Computed values

Q: What does OFR2 give for AuBe5-type ZrNi5 (space group F-43m)?
A: The volume is 12.1 Å³/atom.

Q: What does HSE06+D3 give for RbClO<sub>3</sub> (rubidium chlorate) (space group R3m, #160)?
A: The volume is 17.0 Å³/atom.
Experimentally, it has a volume of 17.51 Å³/atom (diffraction).

Q: What does revPBE give for orthorhombic chromium monoboride?
A: The volume is 8.5 Å³/atom.
Experimentally, CrB (Cmcm) has a volume of 8.55 Å³/atom (diffraction).

Task: estimate the r2SCAN0 result for cubic iron(II,III) oxide.
Answer: volume 10.5 Å³/atom
Measurements on it find a volume of 10.56 Å³/atom (diffraction).